| Formula | Space group | Case | Method | Remark | Result | expt. |
|---|---|---|---|---|---|---|
| LaAsS(010) surface | #62 | film thickness 9.8 Å | r2SCAN | - | surface energy 1.27 J/m² | - |
| LiNbIrAl(110) surface | #216 | film thickness 8.6 Å | vdW-DF-C09 | - | work function 3.32 eV | - |
| Cu3SbSe4 | #121 | Mg atom occupying a Sb lattice site, substitution level 1/4 | r2SCAN+D3(BJ) | - | density of states within about 0.4 eV of the Fermi level 0.445 states/eV per atom | - |
| BeO | #136 | Fe atom occupying a Be lattice site, substitution level 1/16 | TPSS | - | net spin moment of the cell 4 μB; largest spin moment on one atom 3.440 μB | - |
| TiNb2WAl12 | #35 | neutral Nb vacancy defect (site 1 of 2), 48-atom simulation cell | r2SCAN | - | mean outward shift of the defect site's first shell of neighbours -0.033 Å; largest shift of a host atom 0.131 Å | - |
| Ru3Pt5(110) surface | #123 | film thickness 7.7 Å | r2SCAN | - | mean distance to the nearest neighbour 2.585 Å; distance between the film's outermost nuclei 5.734 Å; shortest distance between two atoms 2.506 Å | - |
| HfSeH2 | #166 | atomically thin sheet, number of layers: 2 | rVV10 | - | cleavage energy 0.44 J/m² | - |
| ZrTiTa2Si8 | Pmm2 | Hf substituting for Ta (site 2 of 2), 1 in 8 | r2SCAN-L | - | density of states within about 0.4 eV of the Fermi level 0.388 states/eV per atom | - |
| BaNi2SnSb | #129 | neutral Sb vacancy defect, 30-atom cell, chemical potentials of the pure elements | r2SCAN | - | formation energy 2.17 eV | - |
| rhombohedral double perovskite Ba2BiSbO6 | - | - | r2SCAN | - | lattice constant a 6.080 Å; lattice constant c 14.73 Å | a = 6.059, c = 14.781 Å (diffraction) |
| CdSn3O4 | #11 | neutral O vacancy defect (site 4 of 4), 32-atom cell, chemical potentials of the pure elements | r2SCAN | doubtful: it includes the strain energy of another functional's geometry | formation energy 4.07 eV | - |
| NaNpCO5(100) surface | #31 | film thickness 7.3 Å | PBEsol | doubtful | work function 2.88 eV | - |